- HfVO4 (#18): DFT-r2SCAN average volume per atom 11 Å³ per atom
- B2 CoAl (#221): DFT-PBEsol average volume per atom 11 Å³ per atom
- Nb7Mo (#200): DFT-PBEsol average volume per atom 18 Å³ per atom
- AlBNP (#187): PBE+D3(BJ) average volume per atom 14 Å³ per atom
- ordered W0.75Mo0.25 (#166): rSCAN average volume per atom 16 Å³ per atom
- rocksalt GeSe (#225), under 1 GPa: rVV10 average volume per atom 23 Å³ per atom; vs experiment: GeSe (Pnma) at ambient pressure: volume = 22.91 Å³/atom (diffraction)
- ordered W5Ge0.5Si2.5 (#42), uniaxial strain ε = +2.4% along [010]: PET-MAD-S 1.6 (machine-learned potential) average volume per atom 15 Å³ per atom
- HfZrTiSiO8 (#3), ε_biax = -1% in the (100) plane: DFT (LDA) average volume per atom 12 Å³ per atom
- Hg2Zn2S3Se (#156), ε_biax = -1.2% in the (11-20) plane: DFT-PBE average volume per atom 24 Å³ per atom
- K2Ge2Br3I3 (#8): PET-OMat-S (machine-learned potential) average volume per atom 46 Å³ per atom
- Mg4SSeTe2 (#6): DFT-PBE average volume per atom 29 Å³ per atom
- bcc Ni: EAM (force field) average volume per atom 11 Å³ per atom; vs experiment: Ni (Fm-3m): volume = 10.94 Å³/atom (293 K, diffraction)
- ordered ZnS0.5Se0.5 (#115): rVV10 average volume per atom 22 Å³ per atom
- La2PtAlSn2 (#44), ε_biax = +1.6% in the (001) plane: rev-vdW-DF2 average volume per atom 28 Å³ per atom
- HfSeTe (P3m1), at 2 GPa: PBE+rVV10L average volume per atom 26 Å³ per atom
- CaMgH4 (#11), ε_biax = -1.5% in the (010) plane: DFT (LDA) (remark: doubtful: it relaxed to a cell whose proportions differ from the given one's by over 8%) average volume per atom 10 Å³ per atom